Simulation summary

We ran PBEsol on a neutral vacancy on the Zn sublattice (site 3 of 3) in zinc orthotellurate (Zn3TeO6) (No. 146) (40-atom simulation cell) and found that its total magnetic moment per cell is 2 μB and its largest on-site spin moment is 0.122 μB. When LiNbO3-type zinc metagermanate(11-20) surface (slab thickness = 10.1 Å) is calculated with PBEsol, the ionization potential (IP) is 7.01 eV. When Ti2SiGe(010) surface (No. 12) (slab thickness = 5.4 Å) is calculated with PW91 (remark: doubtful: it includes the strain energy of another functional's geometry), the surface energy is 1.53 J/m^2. We ran PBEsol on Rb3Ge3Br2ClI6 (No. 8) and found that its reciprocal of the direction-averaged inverse hole effective mass is 0.073 m₀. When Si2GeC (No. 115) is calculated with PET-MAD-S 1.6 (machine-learned potential), the volume per atom is 15.0 Å³/atom. When a sheet of TiSnSe4 (P2/m) (1 layer) is calculated with LDA, the E_f is -0.62 eV atom⁻¹. We ran PBEsol on the (11-20) surface of hexagonal FeTe (P63/mmc) (6.0 Å film) and found that its WF is 4.53 eV. When FeTe (P4/nmm) is measured, the work function is 4.43 eV (film, 10 layers, (001) face, UPS). When GaAlSb2 (C2) is calculated with PBE, the lattice constant a is 6.227 Å, the unit-cell parameter b is 6.215 Å, the cell parameter along the c axis is 6.226 Å, the density is 4.689 g/cc, the average distance from each atom to its closest neighbor is 2.694 Å and the mean interatomic distance between gallium and its 4 nearest neighbouring atoms is 2.694 Å. When the (100) surface of Al2PAs (Pmn21) (5.9 Å film) is calculated with PBEsol, the ionization potential (IP) is 5.47 eV. When CoNiCu (No. 12) is calculated with EAM (force field), the volume per atom is 11.3 Å³/atom. We ran r2SCAN on MgHgTe2(11-20) surface (No. 160) (slab thickness = 9.2 Å) and found that its computed smallest direct gap is 1.634 eV. We ran PBEsol on a neutral H interstitial in InAlN2 (P3m1) (36-atom cell) (remark: doubtful) and found that its total magnetic moment per cell is 0.125 μB and its largest on-site spin moment is 0.005 μB.